DFT results

Q: What does r²SCAN+D3(BJ)-ATM give for a neutral Hf-on-Al antisite in HfAuAl [F-43m] (48-atom cell)?
A: The calculated maximum bandgap in the neighbourhood of the Fermi energy is 0.309 eV and the calculated ε(lowest unoccupied) − ε(highest occupied) is 0.000 eV.

Task: estimate the HISS result for a sulfur substitutional on tellurium (S_Te) (site 2 of 5) in Pb₈Sn₂Se₅Te₅ [P1, #1] (1 of 10 replaced).
Answer: calculated maximum bandgap in the neighbourhood of the Fermi energy 0.648 eV and calculated ε(lowest unoccupied) − ε(highest occupied) 0.648 eV

Task: estimate the HSE06 hybrid DFT result for a calcium substitutional on sodium (Ca_Na) in double perovskite NaLa₂RuO₆ (1 of 4 replaced) (remark: not the ground state; doubtful: the cell's symmetry or starting geometry may have kept it from a lower structure).
Answer: calculated maximum bandgap in the neighbourhood of the Fermi energy 1.369 eV and calculated ε(lowest unoccupied) − ε(highest occupied) 0.074 eV

Q: What does HSE06 hybrid DFT give for a neutral indium vacancy (V_In) in In₂Ga₃AlAs₆ [P2, #3] (supercell of 24 atoms)?
A: The calculated maximum bandgap in the neighbourhood of the Fermi energy is 0.711 eV and the calculated ε(lowest unoccupied) − ε(highest occupied) is 0.000 eV.

Q: What does CAM-B3LYP+SOC give for a strontium substitutional on radium (Sr_Ra) in RaPdO₂ [Cmcm, #63] (25% Sr-doped) (remark: doubtful: the step to a band edge, which was taken from another method's bands, may not hold here)?
A: The calculated maximum bandgap in the neighbourhood of the Fermi energy is 5.890 eV and the calculated ε(lowest unoccupied) − ε(highest occupied) is 5.890 eV.

Q: What does r2SCAN meta-GGA give for a neutral indium vacancy (V_In) (site 2 of 4) in In₄Ga₃P₆As [Imm2, #44] (supercell of 28 atoms) (remark: doubtful: the moment doesn't fit the electron count, so bands are partly filled on this k-mesh)?
A: The calculated maximum bandgap in the neighbourhood of the Fermi energy is 0.711 eV and the calculated ε(lowest unoccupied) − ε(highest occupied) is 0.000 eV.

Task: estimate the TASK result for CsMnBiCl₆ [P312, #149].
Answer: calculated maximum bandgap in the neighbourhood of the Fermi energy 4.627 eV and calculated ε(lowest unoccupied) − ε(highest occupied) 4.627 eV

Q: What does PBEsol0 give for Sr₂OsO₆ [P3̄, #147]?
A: The calculated maximum bandgap in the neighbourhood of the Fermi energy is 2.523 eV and the calculated ε(lowest unoccupied) − ε(highest occupied) is 2.523 eV.

Task: estimate the PBEsol0 result for InGa₄AsSb₄ [Cm, #8] (remark: doubtful: the k-mesh, or the interpolation on it, may be too coarse).
Answer: calculated maximum bandgap in the neighbourhood of the Fermi energy 0.523 eV and calculated ε(lowest unoccupied) − ε(highest occupied) 0.523 eV

Task: estimate the HSE06 hybrid DFT result for Sb substituting for V in VMoO5 [P4/n] (1 in 4) (remark: doubtful).
Answer: calculated maximum bandgap in the neighbourhood of the Fermi energy 1.112 eV
In experiments on undoped VMoO5 (P4/n), the band gap is 1.6 eV (photoacoustic spectroscopy).

Task: estimate the HSE06 hybrid DFT result for a bromine substitutional on selenium (Br_Se) in rock-salt SnSe (1 of 16 replaced).
Answer: calculated maximum bandgap in the neighbourhood of the Fermi energy 0.312 eV and calculated ε(lowest unoccupied) − ε(highest occupied) 0.000 eV
When undoped SnSe (Pnma) is measured, the band gap is 0.86 eV (300 K, indirect).

Task: estimate the HSE06 hybrid DFT result for a neutral nitrogen vacancy (V_N) (4-fold site) in Zr₃N₄ [R3̄m, #166] (supercell of 28 atoms).
Answer: calculated maximum bandgap in the neighbourhood of the Fermi energy 0.986 eV and calculated ε(lowest unoccupied) − ε(highest occupied) 0.000 eV
Experiment gives undoped Zr3N4 (cubic (c-Zr3N4), I-43d) a band gap of 1.6 eV.